Calculated properties

Within vdW-DF-C09, InGaPAs in Pmm2 is found to have a volume of 24.6 Å³ per atom.

AlScN2 in C2/m was studied in r2SCAN-L, where its volume equals 9.9 Å³ per atom.

Within GGA-PBEsol, CdSnO2 in I-42d is found to have a volume of 17.4 Å³ per atom.

NaTaN2 in R-3m (at 7.5 GPa) was studied in GGA-PBEsol, where its volume equals 11.2 Å³ per atom.

Within GFN1-xTB (tight binding), Pb6CdTe7 in I4/mmm is found to have a volume of 30.1 Å³ per atom.

Within PET-OMat-S (machine-learned potential), ZrPd2Au in I4/mmm is found to have a volume of 17.0 Å³ per atom.

Within PET-MAD-S 1.6+D3(BJ) (machine-learned potential), HgGaSeI in P3m1 is found to have a volume of 29.1 Å³ per atom.

In2Al3As2Sb3 in R3m was studied in HSE, where its volume equals 28.9 Å³ per atom.

Within LDA, Ga2Al2PAs3 in Amm2 is found to have a volume of 21.6 Å³ per atom.

Within HISS+SOC, ZnZr3 in P-6m2 is found to have a volume of 22.0 Å³ per atom.

Within GGA-PBEsol, LaCo3B2 in P6/mmm is found to have a volume of 11.1 Å³ per atom.

IrPt2Zn in P4/mmm was studied in SCAN, where its volume equals 14.0 Å³ per atom.

K2MgH3F in Immm (under 4.5 GPa) was studied in r2SCAN+D4, where its volume equals 13.6 Å³ per atom.

Within HSE, Ga3Al2BP6 in P3m1 is found to have a volume of 19.0 Å³ per atom.

ZnY2ScN in P4/mmm was studied in optB86b-vdW, where its volume equals 19.8 Å³ per atom.

Hg4Zn4Se7S in P1 was studied in LDA, where its volume equals 24.3 Å³ per atom.

Within GGA-PBEsol, GaAlN2 in P2/m is found to have a volume of 8.8 Å³ per atom.

Within SevenNet-l3i5+D3(BJ) (machine-learned potential), BaSrLa4Mg2O10 in I422 is found to have a volume of 15.1 Å³ per atom.

MgNbGa2 in P4/mmm was studied in HSE, where its volume equals 16.5 Å³ per atom.

Zr2CO in P4mm was studied in r²SCAN, where its volume equals 12.6 Å³ per atom.

Within r²SCAN, Ti4MoCo3 in P4/mmm is found to have a volume of 13.6 Å³ per atom.

Within N12, Rb2SiGeH6 in Pm is found to have a volume of 18.6 Å³ per atom.

In2Ga2AsSbP2 in Pm was studied in GGA-PBEsol, where its volume equals 25.3 Å³ per atom.

CaTiF6 in Fm-3m was studied in r²SCAN, where its volume equals 17.5 Å³ per atom. Measurements on CaTiF6 (R-3m) find a volume of 16.99 Å³/atom (diffraction).